Calculated properties

HSE03 run on triclinic Al19MgMo4 (space group P1), closely spaced dopants finished: DOS near E_F (about ±0.4 eV) = 0.166 states/eV per atom
r2SCAN run on CaNiGa6 (space group P4/mmm), Cd substituting for Ga (5-fold site), 1 in 24 (remark: doubtful: the average over energy may be far from the value at the Fermi level itself, and can even change the other way) finished: DOS near E_F (about ±0.4 eV) = 0.265 states/eV per atom
TPSSh run on α′-AlH3, neutral point defect Vac_H (site 2 of 4), 72-site supercell finished: calculated largest spacing between adjacent energy levels near the Fermi level = 1.701 eV, calculated ε(lowest unoccupied) − ε(highest occupied) = 1.619 eV, total magnetization of the cell = 1 μ_B, largest on-site spin moment = 0.088 μ_B [experimental value: undoped AlH3 (R-3c): optical gap = 3.72 eV (powder, UV-vis diffuse reflectance absorption edge)]
v2-sregTM run on orthorhombic IrTaSi (space group Pnma), (110) slab, 8.1 Å thick finished: WF = 4.56 eV
HSE06 run on SrLaAuGe (space group F-43m), neutral N interstitial, 32-atom cell, from the pure elements (remark: doubtful: it includes the strain energy of another functional's geometry) finished: defect formation energy = -0.23 eV
r2SCAN run on hcp Co (space group P63/mmc), Li substituting for Co, 1 in 36 finished: ΔE_sub = 0.90 eV
PBEsol run on RbK2OsO4 (space group I-4m2), (100) surface, 6.3 Å film finished: IP = 2.94 eV
GW (G₀W₀@r²SCAN) run on rhombohedral MgTe (space group R-3m), freestanding sheet, N = 3 layers finished: calculated bandgap energy = 3.85 eV [experimental value: bulk MgTe (phase not stated): band gap = 3.5 eV (approximate)]
PBEsol run on monoclinic SnGaInZnN4 (space group Pm) finished: ρ = 6.567 g/cm3, mean distance to the closest neighbouring atom = 1.999 Å, lattice parameter along the a axis = 4.726 Å, unit-cell edge length b = 3.362 Å, unit-cell edge length c = 6.758 Å, conventional unit-cell parameter β = 90.02 °
BEEF-vdW run on Pd3CuSe6 (space group R3), Fe substituting for Pd (site 1 of 3), 1 in 12 finished: DOS near E_F (about ±0.4 eV) = 0.550 states/eV per atom
HSE06+D3 run on monoclinic As2O3 (space group P21), freestanding sheet, 1L nanosheet finished: electron affinity χ = 1.78 eV
mTASK run on tetragonal Al2CaSe4 (space group I422), (100) slab, 14.9 Å thick finished: electron affinity χ = 1.89 eV
PBEsol run on PtF4 (space group I41md) (remark: doubtful: two programs disagree under PBEsol) finished: enthalpy of formation = -1.23 eV per atom [experimental value: PtF4 (Fdd2): formation enthalpy = -681.2 kJ/mol (at 298 K, by solution calorimetry)]
HSE06 run on rhombohedral AlGa3P2Sb2 (space group R3m), point defect Cd_Ga (site 1 of 3), 1-in-12 replacement finished: DOS near E_F (about ±0.4 eV) = 0.101 states/eV per atom
MACE-MPA-0 (machine-learned potential) run on Na2AcYS4 (space group P2/m), neutral S vacancy (next to 1 Ac, 3 Na and 2 Y), 32-atom cell, from the pure elements finished: defect formation energy = 4.07 eV
r²SCAN+D3(BJ) run on monoclinic InBi3Sb2Te9 (space group Cm) finished: lattice parameter along the a axis = 20.91 Å, unit-cell edge length b = 4.332 Å, unit-cell edge length c = 14.34 Å, ρ = 7.021 g/cm3, mean distance to the closest neighbouring atom = 3.020 Å, conventional unit-cell parameter β = 129.0 °